HoRu3B2 (P6/mmm): calculated and measured properties

Volume
- experiment: 13.01 Å³/atom (diffraction)
- calculated, r2SCAN: 12.97 Å³/atom
- calculated, PBE: 13.17 Å³/atom